First-principles data

Task: estimate the DFT (PBEsol) result for V2HfC2 [R-3m].
Answer: density 8.893 g/cm³, mean distance to the nearest neighbour 2.072 Å, lattice constant a 3.032 Å, lattice constant c 21.42 Å and mean distance from the V site to its 3 nearest neighbours 2.022 Å

Task: estimate the SOGGA11 result for HfZrSr2O6 [C2/m].
Answer: formation energy -2.9 eV per atom

Q: What does optB88-vdW give for AgMg2F5 [Cmcm] (remark: doubtful: it includes the strain energy of another functional's geometry)?
A: The formation energy is -3.1 eV per atom.

When HgTe (F-43m) at ambient pressure is measured, the volume is 34.01 Å³/atom (diffraction).
Task: estimate the HSE06 hybrid DFT result for rock-salt HgTe [Fm-3m] (at 3 GPa).
Answer: volume 27 Å³ per atom

Task: estimate the SevenNet-l3i5 (machine-learned potential) result for Cr3WP6Sb2 [Cm].
Answer: volume 15 Å³ per atom

Task: estimate the HSE06 hybrid DFT result for Fe4Si3Ge3 [C222] (+1.5% uniaxial strain along [001], other dimensions held).
Answer: theoretical band gap 0.8 eV

Q: What does LDA+U give for NiMn2O8 [P-3] (spins up-up-down)?
A: The largest spin moment on one atom is 1.526 μB and the energy relative to the parallel start is 3.010 meV per Ni atom.

Q: What does OFR2 give for In3Pu [Pm-3m]?
A: The volume is 24 Å³ per atom.

Q: What does optB86b-vdW give for Co3NiGe3Si [R3]?
A: The density of states within about 0.2 eV of the Fermi level is 0.431 states/eV per atom.

Task: estimate the r2SCAN meta-GGA result for güggenite (Cu2MgO3) (+0.5% uniaxial strain along [100]).
Answer: energy relative to the unstrained cell 0.166 meV/atom and uniaxial stress, positive in tension 1.470 GPa

Q: What does MACE-MPA-0 (machine-learned potential) give for HfTiAg [P4/mmm]?
A: The shear modulus (Hill average) is 44.60 GPa, the Young's modulus (Hill average) is 117.6 GPa, the energy relative to the I4mm structure is -0.250 meV/atom, the Poisson's ratio (Hill average) is 0.318, the longitudinal speed of sound in a polycrystal is 4.142 km/s and the transverse speed of sound in a polycrystal is 2.139 km/s.

Task: estimate the r2SCAN meta-GGA result for Rh2RuHf3 [P4/mmm] (at 16 GPa).
Answer: density of states within about 0.2 eV of the Fermi level 0.632 states/eV per atom

When Co (P63/mmc) is measured, the ordered moment is 1.71 μB (powder, for Co).
Q: What does SOGGA give for hcp cobalt metal (spins 90° spiral)?
A: The density of states within about 0.4 eV of the Fermi level is 1.661 states/eV per atom, the largest spin moment on one atom is 1.293 μB and the energy relative to the parallel start is 122.1 meV per Co atom.

Q: What does DFT (PBEsol) give for SnCuU [P63/mmc] (+1% biaxial strain in the (0001) plane)?
A: The volume is 19 Å³ per atom.

Task: estimate the r2SCAN+D3(BJ) result for SnHfS2Se2 [P2/m].
Answer: density of states within about 0.2 eV of the Fermi level 0.088 states/eV per atom, shear modulus (Hill average) 20.20 GPa, Young's modulus (Hill average) 50.55 GPa and Poisson's ratio (Hill average) 0.252

Q: What does SevenNet-l3i5 (machine-learned potential) give for MoRb2OCl5 [I4mm] (+2% biaxial strain in the (110) plane)?
A: The energy relative to the unstrained cell is 1.074 meV/atom and the mean in-plane stress, positive in tension is 0.277 GPa.

Q: What does HSE06 hybrid DFT give for Cd2MgTe3 [Cc]?
A: The formation energy is -0.7 eV per atom.

Task: estimate the N12 result for SrY4Ag5 [P4/mmm].
Answer: formation energy -0.2 eV per atom

Task: estimate the HSE06 hybrid DFT result for Rb2SCl4Br2 [I4/mmm].
Answer: elastic Debye temperature 153.1 K

Q: What does r2SCAN meta-GGA give for Nb4Au3 [P6/mmm]?
A: The density is 12.80 g/cm³, the mean distance to the nearest neighbour is 2.663 Å, the lattice constant a is 5.314 Å, the lattice constant c is 5.106 Å and the mean distance from the Au site to its 4 nearest neighbours is 2.657 Å.

Q: What does ωB97X give for C14N2H6SeS [P1] (at 4.5 GPa)?
A: The theoretical band gap is 6.5 eV.

Task: estimate the DFT (PBEsol) result for Cd8S3O2SeTe2 [Pmm2].
Answer: reflectance at 589 nm 23.58 %, refractive index at 589 nm 2.818, extinction coefficient at 589 nm 0.415, refractive index at 193 nm 1.752 and extinction coefficient at 193 nm 1.842

Q: What does DFT-LDA give for Ga3NAs2 [I-4m2]?
A: The volume is 18 Å³ per atom.

Q: What does RPA@r2SCAN give for LiCaSeF [P4/nmm] (remark: doubtful: it includes the strain energy of another functional's geometry)?
A: The formation energy is -2.7 eV per atom.

Task: estimate the DFT (PBEsol) result for ScS2 [P21/c] (on the lattice of YS2).
Answer: hole mass (harmonic mean over directions) 0.356 m_e

Task: estimate the DFT (PBEsol) result for NaMg2AlSeS3 [Cm] (+2% biaxial strain in the (010) plane) (remark: doubtful).
Answer: hole mass (harmonic mean over directions) 1.634 m_e

Task: estimate the r2SCANh result for PtPbO3 [Cmcm].
Answer: theoretical smallest direct gap 1.521 eV

Q: What does AM05 give for Pt2SeS [P4/mmm]?
A: The density of states within about 0.2 eV of the Fermi level is 0.493 states/eV per atom and the mean Fermi velocity is 10.75 10⁵ m/s.

Q: What does r2SCAN meta-GGA give for AlIn3GaN5 [R3m]?
A: The formation energy is -0.4 eV per atom.

Q: What does DFT (PBEsol) give for PbPt7 [Fm-3m] (+1% biaxial strain in the (110) plane) (remark: doubtful: the average over energy may be far from the value at the Fermi level itself, and can even change the other way)?
A: The density of states within about 0.2 eV of the Fermi level is 1.148 states/eV per atom.

Q: What does PET-OMat-S (machine-learned potential) give for Sn2Ge9Si5 [R3m]?
A: The formation energy is 0.1 eV per atom.

Task: estimate the SCAN result for Mg4Pt2GaSn [P-6m2].
Answer: density of states within about 0.2 eV of the Fermi level 0.173 states/eV per atom